crystal; space group; system; method; remark; result; expt.
Co1 O2 Zn1; No. 156; -; PW91; not the ground state; net magnetic moment 0.72 μB per atom; -
monoclinic ZrO2; P21/c; -; DFT-PBE; -; volume 12.0 Å³ per atom; volume = 11.74 Å³/atom (diffraction)
As12 Er1 Ni4; No. 204; -; DFT-PBE; -; formation energy -0.26 eV per atom; -
B12 La1 Si1; No. 123; -; MACE-MPA-0 (machine-learned potential); -; volume 10.3 Å³ per atom; -
Hf1 N8 Ti1 Zr6; No. 10; -1.5% [010] uniaxial strain; DFT-r2SCAN; -; volume 11.6 Å³ per atom; -
Ga4PAs3; R3m; -; DFT-PBE; without LO-TO splitting; highest zone-center phonon frequency 344 cm⁻¹; -
Cd1 Cs2 O3 Zn1; No. 7; (100)-plane biaxial strain: +3%; HSE06@PBE; -; calculated smallest direct gap 2.376 eV; -
S4 Ti1 V1; No. 164; -; PBE+D3(BJ); -; "lattice constant a 3.259 Å; lattice constant c 11.05 Å; density 3.707 g/cm³; mean distance to the nearest neighbour 2.374 Å; shortest distance from Ti to its first shell of neighbours 2.388 Å; longest distance from Ti to its first shell of neighbours 2.388 Å"; -
Hf1 N1 Ti1; No. 65; -; DFT-PBEsol; -; longest distance from Ti to its first shell of neighbours 2.094 Å; -
rocksalt silver(I) chloride; -; (111)-plane biaxial strain: -1%; GFN1-xTB (tight binding); -; calculated band gap 1.84 eV; unstrained AgCl (Fm-3m): band gap = 3.25 eV
Al2 La1 Lu1 O6; No. 121; (001)-plane biaxial strain: -1.5%; DFT-PBE; -; "hole mass (harmonic mean over directions) 0.956 m_e; energy relative to the unstrained cell 5.023 meV/atom; mean in-plane stress, positive in tension -4.952 GPa"; -
cubic SRO; No. 221; at 3 GPa; DFT-PBE; not the ground state; net magnetic moment 0.40 μB per atom; SrRuO3 (orthorhombic perovskite, Pnma) at ambient pressure: saturation moment per atom = 0.32 μB (single crystal, magnetization)
Cr1 La2 O6 V1; No. 123; -; DFT-PBE; -; "density of states within about 0.2 eV of the Fermi level 0.341 states/eV per atom; spin polarisation near the Fermi level 53.80 %; largest spin moment on one atom 2.623 μB"; -
Mo2 Se8 Ta1 W1; No. 156; +2% (0001) biaxial strain, out-of-plane dimension fixed; optB88-vdW; -; density of states within about 0.4 eV of the Fermi level 0.195 states/eV per atom; -
Nb1 O6 Sc2 Sr1; No. 155; at 4.5 GPa; r²SCAN+SOC; -; density of states at the Fermi level 0.583 states/eV per atom; -
N2 Sn1 Ti1; No. 166; at 15 GPa; DFT-PBE; -; "density of states within about 0.2 eV of the Fermi level 0.172 states/eV per atom; mean Fermi velocity 2.724 10⁵ m/s"; -
Al1 Cu1; No. 123; (001)-plane biaxial strain: +1.5%; DFT-PBEsol; without LO-TO splitting; highest zone-center phonon frequency 253 cm⁻¹; -
AlB3N2As2; Pmm2; at 4 GPa; rev-vdW-DF2; doubtful; hole mass (harmonic mean over directions) 0.371 m_e; -
barium disilicide; No. 164; lattice fixed to that of CaSi2; DFT-PBE; doubtful; mean Fermi velocity 5.911 10⁵ m/s; -
HfW2Mo3N6; P-3m1; +0.75% biaxial strain in the (11-20) plane; PET-OMAD-S (machine-learned potential); -; volume 10.2 Å³ per atom; -
Mo1 Te4 V1; No. 187; -; DFT-r2SCAN; -; net magnetic moment 0.17 μB per atom; -
ZnSe; P3m1; on the lattice of ZnS; DFT-r2SCAN; -; hole mass (harmonic mean over directions) 0.308 m_e; unstrained ZnSe (zincblende, F-43m): hole mass = 0.6 m_e
ordered Ge0.25Si0.75O2; No. 5; -; DFT-r2SCAN; -; calculated smallest direct gap 5.305 eV; -
N5 Ta4 Ti1; No. 187; -; DFT-PBEsol; -; density of states within about 0.2 eV of the Fermi level 0.311 states/eV per atom; -
Co1 Ni2 Pt1 Si4; No. 6; -; DFT-r2SCAN; -; "lattice constant a 5.186 Å; lattice constant b 3.384 Å; lattice constant c 5.738 Å; density 7.978 g/cm³; mean distance to the nearest neighbour 2.285 Å; β of the conventional cell 90.43 °"; -
ordered Hf0.5Ti0.5O2; No. 31; -; DFT-PBE; -; mean electron effective mass 1.09 electron masses; -
NbPO5; C2/c; -; PET-OMat-S (machine-learned potential); -; volume 13.6 Å³ per atom; NbPO5 (P4/n): volume = 11.97 Å³/atom (diffraction)
Ge1 N4 Si1 Zr1; No. 24; -; DFT-PBEsol; -; volume 11.1 Å³ per atom; -
Hf1 Nb2 O8 Sn1; No. 115; -; DFT-PBE; -; "density 7.227 g/cm³; mean distance to the nearest neighbour 2.073 Å; lattice constant a 3.545 Å; lattice constant c 11.18 Å; mean distance from the Nb site to its 4 nearest neighbours 2.009 Å"; -
aluminium niobate; No. 14; at 3 GPa; PW91; -; hole mass (harmonic mean over directions) 1.577 m_e; -
SnWO5; I4mm; -; DFT-r2SCAN; doubtful: it includes the strain energy of another functional's geometry; formation energy -1.84 eV per atom; -
calcium orthogermanate; No. 14; -; DFT-r2SCAN; -; calculated smallest direct gap 4.702 eV; -